DFT results

As measured, TiSi (Pnma) has a = 6.55, b = 3.64, c = 4.99 Å (published cell of synthetic TiSi, on the paper's own axes). As measured, unstrained TiSi (Pnma) has a density of 4.21 g/cm³ (X-ray).
Task: estimate the DFT (r2SCAN) result for FeB-type TiSi (space group Pnma) (+0.75% biaxial strain in the (001) plane).
Answer: a-axis length 6.558 angstrom, cell length b 3.661 angstrom, c-axis lattice parameter 4.973 angstrom, crystallographic density Dx 4.225 g cm⁻³, mean nearest-neighbour distance 2.482 angstrom and minimum first-shell coordination distance d_min of Si 2.399 angstrom

Q: What does DFT (PBE) give for PdNiGe (space group P63/mmc)?
A: The formation energy per atom is -0.19 eV atom⁻¹.